We ran DFT (PBEsol) on MoRuN2 (P3m1) and found that its calculated energy band gap is 0.00 eV.
When cubic FeCo$_2$S$_4$ (No. 227) is calculated with r2SCAN meta-GGA, the calculated energy band gap is 0.00 eV.
We ran HSE06@PBE on Pb3SnI8 (P3m1) and found that its calculated energy band gap is 2.60 eV.
We ran DFT (PBEsol) on monoclinic ScCu$_2$InO$_4$ (No. 12) (ε$_{biax}$ = -3% in the (010) plane) and found that its calculated energy band gap is 1.35 eV.
When tetragonal TaMo$_3$ (No. 139) is calculated with AM05, the calculated energy band gap is 0.00 eV.
We ran PBE0 on orthorhombic Al$_3$As$_2$Sb (No. 44) and found that its calculated energy band gap is 2.47 eV.
We ran optB88-vdW on brookite titania (No. 61) (ε$_{biax}$ = -0.8% in the (010) plane) and found that its calculated energy band gap is 2.35 eV. In experiments on unstrained TiO2 (brookite, Pbca), the band gap is 3.2 eV.
When monoclinic ordered MoS$_{0.75}$Te$_{1.25}$ (No. 8) (uniaxial [100] strain of -0.75%) is calculated with r²SCAN+rVV10, the calculated energy band gap is 0.29 eV.
We ran RPBE on rocksalt silver(I) chloride and found that its calculated energy band gap is 1.08 eV. In experiments on it, the band gap is 3.2 eV (rock-salt, 300 K, indirect).
We ran WC on tetragonal Fe$_8$Co$_7$Pt (No. 123) and found that its calculated energy band gap is 0.00 eV.
We ran GFN1-xTB (tight binding) on hexagonal MoNbSe$_4$ (No. 187) (ε$_{biax}$ = -0.8% in the (0001) plane) and found that its calculated energy band gap is 0.00 eV.
We ran HSE06@PBE on trigonal Ga$_2$AlN$_3$ (No. 156) (ε$_{biax}$ = +0.5% in the (0001) plane) and found that its calculated energy band gap is 3.41 eV. When Ga2AlN3 (alloy, P63mc) is measured, the band gap is 4.09 eV (film, photoluminescence peak).